{"formula": "Cu2ZnO4", "sg": "I41/amd", "xc": "LDA", "computed band gap Eg [eV]": 0.18}
{"formula": "LaCo2Si", "sg": "R-3m", "xc": "GGA-PBE", "V/N [Å³/atom]": 17.5}
{"formula": "Zn2SSe", "sg": "P-4m2", "xc": "HSE06@PBE", "computed band gap Eg [eV]": 2.74}
{"formula": "Ba2ZrSnO6", "sg": "Fm-3m", "xc": "HSE", "computed band gap Eg [eV]": 6.11, "measured": "BaZr0.5Sn0.5O3 (alloy, Pm-3m): band gap 4.2 eV (UV-vis diffuse reflectance at room temperature)"}